DFT results

* NbCo (R-3m, No. 166): r2SCAN density of states N(E) averaged over approximately E$_{F}$ ± 0.2 eV 0.878 states/eV per atom, average electron speed at the Fermi level 4.403 10⁵ m/s, spin polarisation near the Fermi level -8.84 %, maximum atom-resolved spin moment 1.683 μ_B, energy difference ΔE with respect to the Pmma phase 250.1 meV per atom
* PtF$_{4}$ (I4$_{1}$md, No. 109), under uniaxial strain of +1.5% in the [110] direction, other dimensions fixed: r2SCAN calculated electronic band gap 1.75 eV
* Ti8AgPdZn2 (I4/mmm), +1% uniaxial strain along [001], other dimensions held: r2SCAN density of states N(E) averaged over approximately E$_{F}$ ± 0.4 eV 0.683 states/eV per atom, strain-induced change in total energy 0.761 meV per atom, σ (uniaxial, tension positive) 1.517 GPa
* Se (C222$_{1}$, No. 20), -2% [010] uniaxial strain: LDA (remark: doubtful: it relaxed to a cell whose proportions differ from the given one's by over 8%) average volume per atom 24.7 Å³/atom [observed: unstrained Se (P21/c): volume = 29.25 Å³/atom (150 K, diffraction)]
* BaGeAs$_{2}$O$_{8}$ (C2/m, No. 12): LAK median optical excitation energy 10.91 eV
* V3NiN (Pm-3m), on the lattice of V3PtN: PBEsol net spin moment 0.00 μB/atom
* Al$_{2}$STe$_{2}$ (Imm2, No. 44): WC orientationally averaged effective hole mass (harmonic average) 0.489 m_e
* RbTaCl6 (C2/m): PBEsol (remark: doubtful: it relaxed to a cell whose proportions differ from the given one's by over 8%) m$_{e}$* 1.57 m_e
* Mo3RuIrPt (Amm2), uniaxially strained by -2.4% along [001]: r2SCAN lattice parameter a 8.972 angstrom, b-axis length 2.797 angstrom, unit cell dimension c 14.11 angstrom, density 14.56 g/cc, mean nearest-neighbor separation 2.705 angstrom, minimum first-shell distance around Pt 2.740 angstrom
* Pb2CdSnTe4 (R3m), -1% uniaxial strain along [0001]: HSE06 lattice parameter a 4.524 angstrom, unit cell dimension c 43.42 angstrom, density 7.482 g/cc, mean transverse strain ε$_{trans}$ 0.332 %
* RhNi$_{7}$ (Fm-3m, No. 225), ε$_{biax}$ = -1.6% in the (001) plane: LDA average volume per atom 10.4 Å³/atom
* RbCdInI$_{4}$Br$_{2}$ (C2, No. 5), ε$_{biax}$ = -1.5% in the (001) plane: DD-RSH-CAM calculated electronic band gap 4.07 eV